Computed values

Crystal, Symmetry, Case, Functional, Calculated band gap [eV], lab value
C12H16NiO2S8, P-1, -, TM, 0.6, -
W4ReMo3Sn4, Amm2, biaxially strained by -1.5% in the (100) plane, r2SCAN+SOC, 0.0, -
MnPtAl, P63/mmc, -, PBEsol+DMFT, 0.0, -
TaTe2, R3m, at 6 GPa, vdW-DF3-opt2, 0.0, "TaTe2 (C2/m) at ambient pressure: band gap = 0 eV (metallic, no gap)"
AgCuPdSn, Pmmm, -, r2SCAN+rVV10, 0.0, -
HfW3C2N2, R-3m, in the HfTi3C2N2 lattice, LDA, 0.0, -
dimagnesium silicate, I4/mmm, -, B3LYP, 5.8, "Mg2SiO4 (forsterite, Pnma): band gap = 8.4 eV (single crystal)"
MgLa2Te4, R-3m, -, evGW0@PBEsol, 2.0, -